TASK run on CaZn2As2 in P-3m1 finished: theoretical energy gap = 1.45 eV
r2SCAN+D3(BJ) run on BaPtZn in P63/mmc, no. 194 finished: electronic DOS in a window of about ±0.2 eV centered on the Fermi energy = 0.423 states/eV per atom
SevenNet-l3i5 (machine-learned potential) run on CaCdO2 in R-3m, no. 166 (remark: without LO-TO splitting) finished: highest optical phonon frequency at Γ = 425 1/cm
SevenNet-0 (machine-learned potential) run on niobium monosulfide in P-6m2, no. 187, -1% equibiaxial strain in (10-10) finished: cell volume per atom = 15.7 Å3/atom; vs measured: unstrained NbS (P-6m2): volume = 15.55 Å³/atom (diffraction)
r2SCAN+SOC run on Zn4STe3 in Cm finished: directionally averaged hole effective mass (harmonic mean) = 0.222 mₑ
DFT-r2SCAN run on Si2VW in P4mm, no. 99 finished: ΔHf = -0.32 eV/atom
r2SCAN0 run on Br2Cl4CsHfRb in I-4m2, no. 119 (remark: doubtful: the cell and its end members may not have kept one structure) finished: energy of mixing ΔE_mix (reference states: Rb2HfCl4Br2 and Cs2HfCl4Br2, both in space group I4/mmm) = 2.106 meV/atom
PET-OMAD-S (machine-learned potential) run on AuIn4Sb5 in Imm2, no. 44 finished: B0 = 44 GPa
SOGGA11 run on TiNi2Si2 in P4/mbm finished: theoretical energy gap = 0.00 eV
HSE12s run on LuNaSe2 in R-3m, no. 166 finished: cell volume per atom = 24.9 Å3/atom
AM05 run on RhPtAs in F-43m finished: ΔHf = -0.29 eV/atom
PBEsol+DMFT run on CrHf2N3 in Immm, no. 71, +1.5% equibiaxial strain in (001) finished: largest long-lived d-shell local moment in the paramagnetic state = 2.511 μ_B, largest instantaneous d-shell magnetic moment = 2.910 μ_B
r2SCAN+D3(BJ)-ATM run on Ba2InO6Ru in Fm-3m, no. 225, +1% equibiaxial strain in (111) (remark: not the ground state) finished: magnetic moment per atom = 0.30 μ_B/atom
HSEsol run on AgCo2Zr2 in Immm, no. 71 finished: cell volume per atom = 16.4 Å3/atom
DFT-PBEsol run on Cu2Ga2Hg2S5Te in P1, no. 1 finished: ΔHf = -0.39 eV/atom
DFT-PBEsol run on GeCu3 in P63/mmc finished: ΔHf = -0.03 eV/atom